Calculated properties

| Compound | Symmetry | Case | observed | Method | Remark | Result |
|---|---|---|---|---|---|---|
| Al3BC | P6_3/mmc, #194 | - | - | DFT-r2SCAN | - | volume per atom 12.0 Å3/atom |
| Cu2CdSnTe4 (001) surface | I-42m, #121 | - | - | r²SCAN+rVV10 | - | surface energy γ 0.41 J m-2 |
| BaAuO2 | C2/m | (110) surface | - | DFT-r2SCAN | - | surface energy γ 0.54 J m-2 |
| delta′-strontium metasilicate | - | - | SrSiO3 (Pm-3m): bulk modulus = 211 GPa (diamond-anvil cell P-V data) | r²SCAN+rVV10 | - | incompressibility 90 GPa |
| fcc La | Fm-3m | (111) surface | La (P63/mmc): work function = 3.4 eV | DFT-r2SCAN | - | electron work function 3.23 eV |
| SnGeTe2 | Pm | Sb on Te's site | - | a hydrogen-like model (on r²SCAN+rVV10's band mass) | a hydrogen-like estimate | acceptor CTL w.r.t. VBM 0.00 eV; depth of the deepest CTL from the closest band edge 0.00 eV |
| Hf3ZrO | R3, #146 | - | - | DFT-r2SCAN | - | shear modulus μ 79 GPa; Young's modulus 200 GPa |
| Ag2ZnSiTe4 | I-4 | - | - | an optimally tuned hybrid (PBE-based) | - | tuned SR EXX fraction 31.9 %; position variance ⟨r²⟩ − ⟨r⟩² of the tuning Wannier function 3.16 Å² |
| beta-zirconium (001) surface | - | - | Zr (β (bcc), Im-3m): work function = 4 eV (polycrystal) | DFT-r2SCAN | - | electron work function 3.16 eV |
| SrMgAsF | P4/nmm | - | - | DFT-HSE06 | - | theoretical bandgap energy 2.16 eV |
| Pd6Te (0001) surface | R-3m, #166 | - | - | DFT-r2SCAN | - | surface energy γ 1.00 J m-2 |
| fcc Y | Fm-3m | no spin | Y (P63/mmc): volume = 33.18 Å³/atom (diffraction) | r²SCAN+rVV10 | - | volume per atom 32.7 Å3/atom |
| AgSbTe | Pnma | elements: metals | - | r²SCAN+rVV10 | - | minimum anti-site pair energy 0.95 eV |
| Sr8Fe3N8 | C2/m, #12 | neutral V(N) | - | DFT-r2SCAN | - | net moment change per monovacancy (ΔM_vac) 1 μB |
| ordered HgSe0.75S0.25 | Pmn2_1, #31 | - | - | r²SCAN+rVV10 | - | ρ 7.91 g cm⁻³; E_compound − E_competing phases 34 meV/atom; cohesive energy per atom 1.99 eV/atom; Fermi-level density of states 0.01 per eV per atom |
| Sc3Fe8Al | R3m, #160 | - | - | DFT-r2SCAN | - | minimum anti-site pair energy 0.58 eV |